Simulation summary

compound; space group; case; functional; remark; calculated bandgap energy [eV]; observed
MnTe (manganese telluride); Cmc2₁; -; r2SCAN; -; 1.88; MnTe (NiAs type, P63/mmc): band gap = 1.3 eV
S₃Se₄TeW₄; Cm; +1.6% [010] uniaxial strain, lateral dimensions fixed; PBE0@PBE; -; 1.89; -
SnGeSi4N8; Pm; +3% biaxial strain in the (001) plane, other dimensions held; PBEsol; -; 2.18; -
NiPtSn₂Ti₂; R3m; -; PBE; -; 0.61; -
γ-indium monoselenide; R3m; -; LDA; doubtful: the gap is so narrow that the bands may be crossed or inverted; 0.10; band gap = 1.32 eV (rhombohedral, indirect)
Ag₅Ir₅NaY; Cmm2; -; r2SCAN+SOC; -; 0.00; -
AsNbO₆Pb; P312; -; HSE06@PBE; -; 2.63; -
ZrTe₂ (zirconium ditelluride); P3̄m1; (0001) in-plane biaxial strain of +1%; LDA; -; 0.00; -
lonsdaleite (carbon); -; -; GW (G0W0@LDA); -; 4.83; C (phase not stated): band gap = 5.47 eV (indirect)
Ge₂N₄Si; P2₁/m; (001) in-plane biaxial strain of +1.5%; PBE; -; 2.45; -
AlGa₃P₃Sb; R3m; fixed AlGa₃AsP₃ cell; HSEsol; -; 1.03; -
F₅IPb₃; Cmc2₁; sheared by +3.6% between the [010] and [100] axes; HSE06@PBE; -; 3.85; -
AsGa₃P₂; P3m1; (0001) in-plane biaxial strain of +0.8%; HSE06@PBE; -; 1.92; -
WSiGe; P3212; -; LDA; -; 0.00; -
AlLu₂O₆Sc; P4/mmm; -; HSE06; -; 4.11; -
AgMo; P4/mmm; (001) in-plane biaxial strain of -1.2%; PBEsol; -; 0.00; -
willemite-II Si3N4; I-43d; +1.2% biaxial strain in the (111) plane; PBEsol; -; 3.76; unstrained Si3N4 (amorphous): band gap = 5.0 eV (approximate value)
Ba₂O₃Pd; Immm; -; LDA; -; 0.00; -
Bi₂Te₃ (bismuth telluride); R3̄m; -; GW (G0W0@PBE); -; 0.47; band gap = 0.15 eV (0 K)
NaNbO₃ (sodium niobate); R3m; -; PBE0; -; 4.52; NaNbO3 (Pbcm): band gap = 3.28 eV (approximate)
MgZn2O3; P-3m1; +4.5% biaxial strain in the (0001) plane; HSE06@PBE; -; 3.32; MgZn2O3 (alloy, P63mc): band gap = 3.99 eV (film, optical transmission)
Pb8C7Ge; P3m1; at 6 GPa; rev-vdW-DF2; -; 0.00; -
SnHfSi2O8; Imm2; +0.8% biaxial strain in the (001) plane; HSE06@PBE; -; 4.79; -
Ga₄In₄S₃Se₅; P3m1; sheared by +2.25% between the [11̄00] and [0001] axes; r2SCAN+D3(BJ); -; 0.98; -